First-principles data

cubic strontium magnesium tungstate (+3.6% (001) biaxial strain) was studied in DFT (r2SCAN), where its calculated smallest direct gap equals 3.199 eV. When unstrained Sr2MgWO6 (I4/m) is measured, the band gap is 3.6 eV (powder, diffuse reflectance). SnZn5S6 (space group P3m1) was studied in DFT (r2SCAN), where its calculated smallest direct gap equals 0.912 eV. Within DFT-PBE, Al₆P₂As₃Sb (space group Cm, monoclinic) (+0.8% strain applied along the [001] axis) is found to have a calculated smallest direct gap of 1.345 eV. Within PBE+D3(BJ), ordered W₀.₂₅Mo₀.₇₅S₂ (space group Cm, monoclinic) (+2% strain applied along the [010] axis) is found to have a calculated smallest direct gap of 1.240 eV.